Simulation summary

MACE-MPA-0 (machine-learned potential) run on HfTa2Ru3 in P4/mmm, #123 (remark: without LO-TO splitting) finished: highest phonon wavenumber at q = 0 (without LO–TO splitting) = 159 1/cm
PBEsol run on Fe2AlGe in P4/mmm, #123 finished: longitudinal acoustic velocity (polycrystalline average) = 6.897 km/s, speed of sound (shear waves, polycrystal) = 3.878 km/s, elastic Debye temperature θ_D = 571.9 K
r²SCAN run on Hg3WN4 in I-42m, #121 finished: calculated density = 10.90 g/cm^3, mean nearest-neighbour distance = 2.036 Å, lattice parameter a = 5.076 Å, unit cell dimension c = 9.952 Å, mean Hg-site bond distance (CN = 4) = 2.305 Å
HSE12 run on SrLaAg2Ga2 in P-3m1, +2.4% uniaxial strain along [11-20] finished: lowest optical-branch frequency at the BZ center (negative for an imaginary mode) = 71.96 1/cm
r2SCAN-L run on calcium monoaluminate in P21/m, #11, +2.4% uniaxial strain along [100] finished: theoretical minimum direct energy gap = 5.471 eV
HSE06 run on Mn2FeNi in Pmm2, #25, at 4 GPa finished: electronic density of states near the Fermi level (within about 0.2 eV) = 0.526 states/eV per atom, average band velocity magnitude at E_F = 4.054 10⁵ m/s
r²SCAN run on dihafnium nitride in Pnnm, #58 (remark: without LO-TO splitting) finished: highest phonon wavenumber at q = 0 (without LO–TO splitting) = 555 1/cm
LDA run on Nb2CSi in Pmm2, #25, on the lattice of W2CSi finished: theoretical bandgap = 0.00 eV
HSE06 run on KClF in I4/mmm, #139 finished: theoretical bandgap = 4.54 eV
PET-OMAD-S (machine-learned potential) run on Ba2SrCu3O6 in C2/m, +0.8% biaxial strain in the (100) plane (remark: without LO-TO splitting) finished: highest phonon wavenumber at q = 0 (without LO–TO splitting) = 436 1/cm
r²SCAN run on NiAs-type AlAs in P63/mmc (remark: without LO-TO splitting) finished: highest phonon wavenumber at q = 0 (without LO–TO splitting) = 412 1/cm [experiment: AlAs (zinc blende, F-43m): highest zone-centre phonon 363 cm⁻¹ (Raman)]
SOGGA11 run on RbMgH2F in P4/mmm, #123, +0.75% uniaxial strain along [110] finished: energy difference ΔE with respect to the unstrained lattice = 0.012 meV/atom, stress along the uniaxial loading direction (positive for tension) = 0.397 GPa
PBEsol run on Ga5Al2As4Sb3 in R3m, #160, -1.5% biaxial strain in the (10-10) plane, other dimensions held finished: theoretical bandgap = 0.00 eV
HSE06 run on SrN2 in C2/c finished: theoretical bandgap = 0.00 eV
MACE-MPA-0 (machine-learned potential) run on LaPt2CuSi2 in P-3m1 finished: Hill-averaged shear modulus G_H = 25.71 GPa, Hill Young's modulus E_H = 72.14 GPa, second-order elastic constant C11 = 216.9 GPa, second-order elastic constant C12 = 125.8 GPa, second-order elastic constant C13 = 75.38 GPa, second-order elastic constant C33 = 159.2 GPa
r²SCAN run on YNbGa in P4/nmm, #129, on the lattice of YNbSi finished: bulk resistivity at room temperature = 26.3 μΩ·cm
r²SCAN run on KBaBi in F-43m, #216, on the lattice of KBaSb finished: mean nearest-neighbour distance = 3.572 Å, mean Bi-site bond distance (CN = 8) = 3.572 Å
PBEsol run on Hf2NbSn in P4/mmm, #123 finished: theoretical bandgap = 0.00 eV
HSE06 run on Ge4Sn3C in Pm finished: ΔE_f = 0.38 eV atom⁻¹
rSCAN run on K2HfH6 in P-62m, #189, +1.5% biaxial strain in the (0001) plane, other dimensions held finished: energy difference ΔE with respect to the unstrained lattice = 0.729 meV/atom, average of the two in-plane principal stresses (tension taken as positive) = 1.396 GPa
SevenNet-0 (machine-learned potential) run on V2MoFe in Fm-3m, #225, on the lattice of V2CrFe (remark: without LO-TO splitting) finished: highest phonon wavenumber at q = 0 (without LO–TO splitting) = 255 1/cm
LAK run on CdGa2SiAs4 in I-42m, #121 finished: harmonic average of the effective mass of holes over crystal directions = 0.177 m0
LDA run on VRhSb in F-43m, #216, at 2.5 GPa finished: net magnetization = 0.33 μB/atom
r²SCAN run on LaCo2B2 in I4/mmm, #139, -3% biaxial strain in the (001) plane finished: lowest optical-branch frequency at the BZ center (negative for an imaginary mode) = 123.7 1/cm, phonon-induced electrical resistivity parallel to the basal plane at room temperature = 22.56 μΩ·cm, phonon-induced electrical resistivity in the c direction at room temperature = 17.86 μΩ·cm, electron-phonon coupling constant λ = 0.335, mean free path l_e of conduction electrons at room temperature = 7.068 nm [experiment: unstrained LaCo2B2 (I4/mmm): resistivity 70 μΩ cm (polycrystal, 300 K, DC four-probe)]
PBEsol run on Ta3AlC2 in P63/mmc, #194, +0.5% uniaxial strain along [1-100] finished: electronic density of states near the Fermi level (within about 0.4 eV) = 0.201 states/eV per atom, energy difference ΔE with respect to the unstrained lattice = 0.372 meV/atom, stress along the uniaxial loading direction (positive for tension) = 1.925 GPa
PBEsol run on MgGaAlSe3Te in P1, #1 finished: B_0 = 34 GPa
PET-OMat-S+D3(BJ) (machine-learned potential) run on wurtzite ZnS in P63mc, +2.25% shear strain between [1-100] and [0001] finished: energy difference ΔE with respect to the unstrained lattice = 0.864 meV/atom, shearing stress = 0.632 GPa
PET-OMat-S (machine-learned potential) run on CuInSn in P42/mmc, #131 finished: ΔE_f = -0.01 eV atom⁻¹
PBEsol run on LiBeAs in P63mc, #186 finished: B_0 = 74 GPa
GLLB-SC run on Cs2SeCl4Br2 in I4/mmm, #139, +1.5% biaxial strain in the (001) plane finished: theoretical bandgap = 3.60 eV
PBEsol run on TaPt in Pmma finished: electronic density of states near the Fermi level (within about 0.2 eV) = 0.784 states/eV per atom, average band velocity magnitude at E_F = 4.028 10⁵ m/s, Hill-averaged shear modulus G_H = 120.7 GPa, Hill Young's modulus E_H = 315.2 GPa, Poisson's ratio (Hill) = 0.306, longitudinal acoustic velocity (polycrystalline average) = 4.697 km/s
PET-OMat-S (machine-learned potential) run on Y6AlGaN2 in Fm-3m, #225, +2.25% shear strain between [110] and [001] finished: energy difference ΔE with respect to the unstrained lattice = 2.168 meV/atom, shearing stress = 1.431 GPa